| Compound | Space group | System | Method | Remark | Result | measured |
|---|---|---|---|---|---|---|
| ordered CdSnAs1.5Sb0.5 | C2, no. 5 | neutral tin-on-antimony antisite defect (Sn_Sb), 32 atoms/cell | HLE16 | - | calculated ε(lowest unoccupied) − ε(highest occupied) 0.000 eV | - |
| ilmenite zinc metastannate | - | carbon incorporated on the zinc sublattice (C_Zn), substituted fraction x = 1/8 | vdW-DF3-opt2 | doubtful: it includes the strain energy of another functional's geometry | substitution energy E_sub 4.57 eV | - |
| WTi3O8 | P2/m, no. 10 | - | GGA-PBEsol | - | mean density of states in a window of roughly ±0.4 eV centred on EF 0.452 states/eV per atom | - |
| tetrataenite (FeNi) | - | - | PBEsol+SOC | - | mean density of states in a window of roughly ±0.2 eV centred on EF 0.646 states/eV per atom; highest spin moment of any atom 2.559 Bohr magnetons; magnitude of the largest atomic orbital magnetic moment 0.052 Bohr magnetons | FeNi (alloy, Fm-3m): ordered moment 2.6 μB (for Fe, neutron diffuse scattering) |
| La6Sn3O2 | I4/mmm | - | BEEF-vdW | doubtful: it includes the strain energy of another functional's geometry | heat of formation -1.53 eV per atom | - |
| HfS3 (hafnium trisulfide) | P2_1/m, no. 11 | iridium incorporated on the hafnium sublattice (Ir_Hf), 25% Ir doping | GW (G₀W₀@HSE06) | - | calculated ε(lowest unoccupied) − ε(highest occupied) 1.260 eV | - |
| CaFAt | P4/nmm | sheet, 3 layers | vdW-DF2 | - | E_vac − E_CBM 2.98 eV | - |
| La2Ir2Ni | C2/m, no. 12 | neutral interstitial hydrogen (H_i), 30 atoms/cell | optB88-vdW | - | mean density of states in a window of roughly ±0.4 eV centred on EF 0.650 states/eV per atom | - |
| Rb2ZrCl6 (rubidium hexachlorozirconate) | I4/m, no. 87 | - | MACE-MPA-0+D3(BJ) (machine-learned potential) | - | G_Hill 5.69 GPa; Young's modulus E in the Hill approximation 15.16 GPa; elastic constant C11 23.56 GPa; elastic constant C12 6.75 GPa; elastic constant C13 13.46 GPa; elastic constant C33 22.65 GPa | - |
| HfPt2S6 | R-3 | sheet, 3 layers | HSE06+D3 | - | ionisation energy 6.79 eV | - |
| Sc3SiS2 | Immm, no. 71 | neutral interstitial hydrogen (H_i), 30 atoms/cell | LAK | - | mean density of states in a window of roughly ±0.4 eV centred on EF 0.308 states/eV per atom | - |
| CaPtAl2(11-20) slab | R3m, no. 160 | 10.8 Å thick film | MS0 | doubtful | mean density of states in a window of roughly ±0.2 eV centred on EF 0.406 states/eV per atom | - |